First-principles data

formula & space group & case & functional & remark & result & lab value \\
\hline
Cu$_2$Ta$_4$O$_{11}$ & C2/c & compare: mixture & PBEsol & - & GGA-PBEsol atomic volume 12.26 Å3/atom; E$_{form}$ at the PBEsol level -2.418 eV per atom & - \\
Ca3Rh4Ga4 & I-43m & compare: mixture & PBEsol & - & GGA-PBEsol atomic volume 19.62 Å3/atom; E$_{form}$ at the PBEsol level -0.657 eV per atom & - \\
B2 AuZn & - & compare: structure & PBEsol & - & GGA-PBEsol atomic volume 15.30 Å3/atom; E$_{form}$ at the PBEsol level -0.227 eV per atom & volume = 16.23 Å³/atom (diffraction), formation enthalpy = -46.1 kJ/mol, or -0.239 eV/atom (298 K) \\
Co$_3$Al$_2$Si & P4/mmm & compare: elements & PBEsol & - & GGA-PBEsol atomic volume 10.98 Å3/atom; E$_{form}$ at the PBEsol level -0.629 eV per atom; largest atomic magnetic moment calculated with the PBEsol functional 0.48 μ_B & - \\
Ti$_7$AgAl$_{24}$ & P4/mmm & compare: mixture & PBEsol & - & GGA-PBEsol atomic volume 15.66 Å3/atom; E$_{form}$ at the PBEsol level -0.343 eV per atom & - \\
KAg$_2$ & P6$_3$/mmc & compare: elements & PBEsol & - & GGA-PBEsol atomic volume 23.16 Å3/atom; E$_{form}$ at the PBEsol level 0.047 eV per atom & - \\
orthorhombic MnAl$_6$ & - & compare: mixture & PBEsol & - & GGA-PBEsol atomic volume 15.01 Å3/atom; E$_{form}$ at the PBEsol level -0.162 eV per atom; largest atomic magnetic moment calculated with the PBEsol functional 0.00 μ_B & formation enthalpy = -86.65 kJ/mol \\
ZrSi2-type hafnium disilicide & - & compare: mixture & PBEsol & - & GGA-PBEsol atomic volume 15.86 Å3/atom; E$_{form}$ at the PBEsol level -0.663 eV per atom & volume = 16.23 Å³/atom (diffraction) \\
HfTa$_3$Si$_2$ & Fmm2 & compare: mixture & PBEsol & - & GGA-PBEsol atomic volume 16.31 Å3/atom; E$_{form}$ at the PBEsol level -0.646 eV per atom & - \\
Y3Fe2Si3 & Cmcm & compare: mixture & PBEsol & - & GGA-PBEsol atomic volume 17.70 Å3/atom; E$_{form}$ at the PBEsol level -0.733 eV per atom; largest atomic magnetic moment calculated with the PBEsol functional 0.00 μ_B & - \\
YCoAl$_2$ & Cmcm & compare: mixture & PBEsol & - & GGA-PBEsol atomic volume 17.19 Å3/atom; E$_{form}$ at the PBEsol level -0.548 eV per atom & - \\
Gd$_3$AlO$_6$ & Cmc2$_1$ & compare: mixture & PBEsol & - & GGA-PBEsol atomic volume 13.37 Å3/atom; E$_{form}$ at the PBEsol level -3.433 eV per atom; largest atomic magnetic moment calculated with the PBEsol functional 6.78 μ_B & - \\
LaVGe$_3$ & P6$_3$/mmc & compare: elements & PBEsol & - & GGA-PBEsol atomic volume 18.73 Å3/atom; E$_{form}$ at the PBEsol level -0.639 eV per atom; largest atomic magnetic moment calculated with the PBEsol functional 0.00 μ_B & - \\
PrNb$_2$Ir$_2$ & I4/mmm & compare: mixture & PBEsol & 4f levels left out & GGA-PBEsol atomic volume 20.55 Å3/atom; E$_{form}$ at the PBEsol level -0.483 eV per atom & - \\
kotulskite (palladium monotelluride) & - & compare: mixture & PBEsol & - & GGA-PBEsol atomic volume 21.02 Å3/atom; E$_{form}$ at the PBEsol level -0.379 eV per atom & volume = 21.17 Å³/atom (diffraction), formation enthalpy = -37.7 kJ/mol (kotulskite, 298.15 K) \\
Zr6CoAl2 & P-62m & compare: mixture & PBEsol & - & GGA-PBEsol atomic volume 19.52 Å3/atom; E$_{form}$ at the PBEsol level -0.352 eV per atom; largest atomic magnetic moment calculated with the PBEsol functional 0.00 μ_B & - \\
Sc$_5$Sb$_2$ & Cmcm & compare: mixture & PBEsol & - & GGA-PBEsol atomic volume 22.61 Å3/atom; E$_{form}$ at the PBEsol level -0.707 eV per atom; largest atomic magnetic moment calculated with the PBEsol functional 0.00 μ_B & - \\
Hf$_5$TaN$_6$ & C2/m & compare: mixture & PBEsol & - & GGA-PBEsol atomic volume 11.23 Å3/atom; E$_{form}$ at the PBEsol level -1.744 eV per atom & - \\
Ga$_2$Hf$_5$N$_3$ & R$\bar{3}$m & compare: mixture & PBEsol & - & GGA-PBEsol atomic volume 14.36 Å3/atom; E$_{form}$ at the PBEsol level -1.346 eV per atom & - \\
HfTaAs & Pnma & compare: mixture & PBEsol & - & GGA-PBEsol atomic volume 17.46 Å3/atom; E$_{form}$ at the PBEsol level -0.766 eV per atom & - \\
TaRu & P4/mmm & compare: elements & PBEsol & - & GGA-PBEsol atomic volume 15.49 Å3/atom; E$_{form}$ at the PBEsol level -0.291 eV per atom & volume = 15.37 Å³/atom (diffraction) \\
Heusler Au2ZrIn & Fm-3m & compare: mixture & PBEsol & - & GGA-PBEsol atomic volume 18.95 Å3/atom; E$_{form}$ at the PBEsol level -0.507 eV per atom & volume = 19.05 Å³/atom (diffraction) \\
BaIn$_2$Sb$_4$ & Pnma & compare: mixture & PBEsol & - & GGA-PBEsol atomic volume 31.71 Å3/atom; E$_{form}$ at the PBEsol level -0.376 eV per atom & - \\
LuAP perovskite & - & compare: mixture & PBEsol & - & GGA-PBEsol atomic volume 9.90 Å3/atom; E$_{form}$ at the PBEsol level -3.382 eV per atom & - \\